orthorhombic TaRuIrCo (Pmmm, No. 47), ε_[100] = +0.8%, uniaxial
functional: PET-OMat-S (machine-learned potential)
volume: 14.1 Å³ per atom

monoclinic Au<sub>3</sub>CuBi<sub>4</sub> (P2/m, No. 10), in the Au<sub>3</sub>CuSn<sub>4</sub> lattice
functional: LDA
D(E) averaged from about 0.2 eV below to about 0.2 eV above E<sub>F</sub>: 0.372 states/eV per atom

α-PbO
functional: rev-vdW-DF2
bulk modulus B<sub>0</sub>: 28 GPa
measured: bulk modulus = 23.1 GPa (powder, high-pressure X-ray diffraction)

rhombohedral ordered Ta<sub>0.6</sub>Nb<sub>0.4</sub>C (R-3m, No. 166), ε_[11-20] = -1%, uniaxial
functional: PET-OMat-S (machine-learned potential)
total energy per atom referenced to zero strain: 1.315 meV atom⁻¹
uniaxial stress σ (positive in tension): -3.810 GPa

CuCrS2 (R3m)
functional: PBEsol
largest local magnetic moment (spin contribution): 2.816 μB
measured: ordered moment = 2.37 μB (for Cr, by neutron diffraction)

rhombohedral ScYO<sub>3</sub> (R3c, No. 161), ε_[0001] = -1.5%, uniaxial
functional: PET-MAD-S 1.6 (machine-learned potential)
volume: 12.7 Å³ per atom

Au2ClBr (P4/mmm)
functional: PBEsol
frequency of the lowest Γ-point optical mode (negative values denote imaginary frequencies): -119.5 cm⁻¹

cubic CsHgBr<sub>3</sub> (Pm-3m, No. 221), ε_[111] = -3%, uniaxial
functional: PBEsol
theoretical E<sub>gap</sub>: 0.00 eV
measured: unstrained CsHgBr3 (trigonal noncentrosymmetric, P32): band gap = 3.0 eV (powder, UV-vis diffuse reflectance)

AgAlSSe (R3m), -1.5% biaxial strain in the (0001) plane
functional: PBE
theoretical E<sub>gap</sub>: 0.00 eV

rhombohedral Pb<sub>3</sub>AsPO<sub>8</sub> (R3m, No. 160), under 2 GPa pressure
functional: PBE0@PBE
theoretical E<sub>gap</sub>: 5.18 eV

orthorhombic Rb<sub>2</sub>Zn<sub>3</sub>GeAs<sub>4</sub> (C222, No. 21)
functional: PBE
remark: doubtful
D(E) averaged from about 0.2 eV below to about 0.2 eV above E<sub>F</sub>: 0.125 states/eV per atom

Cd2HgTe3 (I-4m2)
functional: r2SCAN
frequency of the lowest Γ-point optical mode (negative values denote imaginary frequencies): 23.96 cm⁻¹

rhombohedral Er<sub>2</sub>Mn<sub>11</sub>Co<sub>6</sub>C<sub>3</sub> (R-3m, No. 166)
functional: PBE
volume: 11.8 Å³ per atom

monoclinic LiAgGeS<sub>3</sub> (P2<sub>1</sub>, No. 4), -1% equibiaxial strain in (001)
functional: revPBE+D3(BJ)
theoretical E<sub>gap</sub>: 1.75 eV

monoclinic Pt<sub>5</sub>Pd<sub>3</sub>Si<sub>8</sub> (Pm, No. 6), under 1.5 GPa pressure
functional: PET-OMAD-S (machine-learned potential)
volume: 14.6 Å³ per atom

BiSbGa2Te6, sheet
functional: PBE
average electron effective mass: 0.20 m₀

hexagonal ordered Zr<sub>0.5</sub>Hf<sub>0.5</sub>N (P-6m2, No. 187)
functional: PET-OMat-S (machine-learned potential)
bulk modulus B<sub>0</sub>: 237 GPa

cubic Sr<sub>2</sub>FeCuO<sub>6</sub> (Fm-3m, No. 225)
functional: PBE
theoretical E<sub>gap</sub>: 0.00 eV

monoclinic ordered Ge<sub>0.5</sub>Si<sub>0.5</sub>O<sub>2</sub> (P2<sub>1</sub>/c, No. 14), ε_[100] = -1%, uniaxial
functional: PBE
longest O bond length in the first coordination shell: 1.909 Å
average transverse strain: 0.256 %

orthorhombic TiNbMo<sub>2</sub> (Imm2, No. 44), ε_[100] = +0.8%, uniaxial
functional: PBEsol
D(E) averaged from about 0.2 eV below to about 0.2 eV above E<sub>F</sub>: 0.851 states/eV per atom
average Fermi velocity: 4.319 10⁵ m/s
total energy per atom referenced to zero strain: 0.625 meV atom⁻¹
uniaxial stress σ (positive in tension): 1.860 GPa

tetragonal ZrMnAuIn (P4mm, No. 99), +3% equibiaxial strain in (110)
functional: PBE
remark: doubtful
total energy per atom referenced to zero strain: 15.85 meV atom⁻¹

tetragonal MoRe<sub>2</sub>O<sub>9</sub> (P4/mmm, No. 123), -1% equibiaxial strain in (100)
functional: PBEsol
volume: 13.2 Å³ per atom

spinel MnGa<sub>2</sub>O<sub>4</sub>
functional: PET-OMat-S (machine-learned potential)
bulk modulus B<sub>0</sub>: 157 GPa

Ni4AlAs3 (P-6m2), -1% uniaxial strain along [0001]
functional: PBEsol
a: 3.623 Å
lattice constant c: 9.651 Å
crystal density: 7.366 g/cm3
nearest-neighbor distance averaged over all atoms: 2.382 Å
minimum first-shell coordination distance d<sub>min</sub> of Ni: 2.357 Å
longest Ni bond length in the first coordination shell: 2.467 Å